DFT results

Task: estimate the HSE result for Hf4V intermetallic [C2/m].
Answer: DOS within ~0.4 eV of E_F 0.548 states/eV per atom, DOS spin polarization near E_F -13.37 % and maximum atom-resolved spin moment 2.364 μB

Task: estimate the HISS result for iron cobalt ruthenium germanide (FeCoRuGe) [F-43m] (1 + 1 superlattice).
Answer: atomic volume 12.5 Å³ per atom

Q: What does PET-OMat-S (machine-learned potential) give for TiRhCu4 intermetallic [F-43m]?
A: The G_VRH is 54.98 GPa, the E_Hill is 147.8 GPa, the elastic constant C11 is 254.2 GPa, the elastic constant C12 is 109.7 GPa, the elastic constant C44 is 45.76 GPa and the VRH Poisson's ratio is 0.344.

Task: estimate the r²SCAN result for TaTiW2 intermetallic [Pmma] (2 + 2 superlattice).
Answer: calculated density 15.07 g/cc, mean nearest-neighbor separation 2.744 Å, lattice parameter a 4.522 Å, lattice constant b 3.213 Å, length of lattice vector c 9.050 Å and average distance from Ti to its 8 nearest neighbors 2.766 Å

Task: estimate the GGA-PBEsol result for AlGaIn2Sb2As2 [Cm] (2 + 2 superlattice).
Answer: calculated bandgap 0.00 eV

Q: What does MACE-MPA-0 (machine-learned potential) give for Y6AsPTe4 [P2/m] (1 + 1 superlattice)?
A: The formation energy from the elements is -1.48 eV atom⁻¹.

Task: estimate the PET-OMat-S (machine-learned potential) result for yttrium cobalt iron silicide (YCoFeSi2) [I-4m2].
Answer: elastic constant C44 98.12 GPa, Γ-point frequency of the computational cell's topmost phonon branch 416.5 cm⁻¹, VRH Poisson's ratio 0.233, isotropic aggregate V_P 6.825 km s⁻¹, S-wave velocity of the polycrystalline material 4.028 km s⁻¹ and Θ_D (elastic) 541.4 K

Task: estimate the GGA-PBEsol result for cobalt palladium boride (CoPdB2) [P21/c] (2 + 2 superlattice).
Answer: formation energy from the elements -0.16 eV atom⁻¹

Q: What does GGA-PBEsol give for HgIn2S4 (mercury thioindate) [I-4]?
A: The lattice parameter a is 5.647 Å, the length of lattice vector c is 11.09 Å, the calculated density is 5.247 g/cc, the mean nearest-neighbor separation is 2.486 Å and the average distance from In to its 4 nearest neighbors is 2.477 Å.
In the lab, HgIn2S4 (spinel, Fd-3m) shows a density of 5.79 g/cm³.

Task: estimate the GGA-PBEsol result for CaSi2 [I41/amd].
Answer: atomic volume 20.0 Å³ per atom
As measured, CaSi2 (P-3m1) has a volume of 22.25 Å³/atom (diffraction).

Task: estimate the PET-OMAD-S (machine-learned potential) result for Pb2Ca2AsP [P4mm].
Answer: atomic volume 27.5 Å³ per atom

Task: estimate the HSE result for Fe2CoPt2Ni intermetallic [P4mm] (remark: doubtful: it includes the strain energy of another functional's geometry).
Answer: formation energy from the elements -0.32 eV atom⁻¹

Task: estimate the GGA-PBEsol result for copper nickel indium antimonide (Cu2Ni2InSb) [P-4m2] (2 + 2 superlattice).
Answer: formation energy from the elements 0.03 eV atom⁻¹

Task: estimate the GLLB-SC result for Cd2Mg2SSe3 [Cm].
Answer: reciprocal of the direction-averaged inverse hole effective mass 0.474 m_0

Q: What does r²SCAN give for SnGe4C [Cm]?
A: The mean nearest-neighbor distance d_NN(Ge) is 2.262 Å.

Task: estimate the mBEEF result for L10 PtCo [P4/mmm].
Answer: magnetic moment per atom 1.19 μ_B/atom
Measurements on PtCo (P4/mmm) find a net moment of 1.2 μB/atom.